Ni3BeSi4 (nickel beryllium silicide) (space group R-3m), (10-11) face, no spin; r²SCAN; E_surf 1.60 J/m^2
CsGd2AgS4 (space group Cmcm), U: 5, valence: 3; r2SCAN+U, with Gd³⁺ and U = 5 eV; uppermost filled 4f level position calculated with r2SCAN + Hubbard U -7.6 eV; position of the lowest unoccupied 4f level (r2SCAN+U) 4.2 eV
Ca2Fe2N3 (calcium iron nitride) (space group C2/m); r2SCAN, at 300 K with vibrations; mean atomic volume at T = 300 K (r²SCAN, lattice vibrations included) 13.40 Å3/atom
1T-GeTe2 (space group P-3m1); r2SCAN+D4; magnetic moment 0.00 Bohr magnetons per atom
CaSn4Te5 (calcium tin telluride) (space group P4/mmm), (101) face; r2SCAN+rVV10; E_surf 0.39 J/m^2
AgAuI2 (silver gold iodide) (space group Ibam); HSEsol; magnetic moment 0.00 Bohr magnetons per atom
CuCaLiSiS4 (space group P31); r²SCAN; largest squared coupling factor of the longitudinal thickness mode 1.5 %; piezoelectric charge coefficient d_33 along the direction of its maximum 7.8 pC/N; e_33,max 0.41 C/m2; maximum effective transverse piezoelectric coefficient e31,f 0.44 C/m2; maximum longitudinal piezoelectric voltage coefficient 69.0 mV m/N; (e31,f²/ε)_max 1.7 GPa
PdPt7S8 (palladium platinum sulfide) (space group P-4), (101) face; r²SCAN; E_surf 1.10 J/m^2
Ga3Al3O8 (gallium aluminum oxide) (space group Cm), temperature: 300; Boltzmann equation in the hybrid HSE06; mean phonon Γ/ω (HSE06, 300 K) 1.7 %; relative coherence contribution to the lattice thermal conductivity at 300 K (BTE, HSE06) 12.96 %
Ga3AlO6 (gallium aluminum oxide) (space group R3); HSE06; computed minimum direct band gap 5.45 eV; vs lab value: Al0.5Ga1.5O3 (alloy, monoclinic beta, C2/m): band gap = 5.15 eV (film, XPS energy loss onset)
Ga2CdHg3Mg2Cu2Te10 (space group C2); r2SCAN+rVV10; formation energy -0.41 eV atom⁻¹
LiHg2GaSe4 (lithium mercury gallium selenide) (space group I-42m); HSE06+D3; computed energy band gap 1.47 eV